DFT results

formula & symmetry & functional & aggregate compressional wave velocity VP [km/s] & speed of sound (shear waves, polycrystal) [km/s] & Debye temperature (elastic) [K] & experimental value \\
\hline
Mg2Si & Fm-3m & r2SCAN & 7.962 & 5.064 & 598.8 & Debye temperature 578 K (from elastic constants, from measured elastic constants) \\
LaRuAl₃ & Pm3̄m & MACE-MPA-0 (machine-learned potential) & 5.720 & 3.246 & 387.5 & - \\
HfNbCr₄ & F4̄3m & MACE-MPA-0 (machine-learned potential) & 5.677 & 2.754 & 377.3 & - \\
ceria (ceric oxide) & Fm3̄m & r2SCAN & 6.451 & 3.316 & 465.5 & longitudinal speed of sound 6.357 km/s (cubic fluorite, ceramic, ultrasonic time of flight in Paris-Edinburgh press), transverse speed of sound 3.39 km/s (cubic fluorite, ceramic, ultrasonic time of flight in Paris-Edinburgh press), Debye temperature 455 K (polycrystal, calorimetric, T^3 term of the heat capacity below 10 K) \\
rock-salt SrO & Fm-3m & MACE-MPA-0+D3(BJ) (machine-learned potential) & 5.868 & 3.482 & 445.5 & longitudinal speed of sound 5.761 km/s (240 K, Hill average of single-crystal elastic constants), transverse speed of sound 3.423 km/s (rock salt, single crystal, 298 K, Hill average from single-crystal constants, ultrasonic pulse), Debye temperature 438.1 K (rock salt, 298 K, from elastic constants, Hill average of single-crystal elastic constants, ultrasonic pulse) \\
MnIr₂Co & P4/mmm & PBEsol & 5.786 & 3.404 & 484.9 & - \\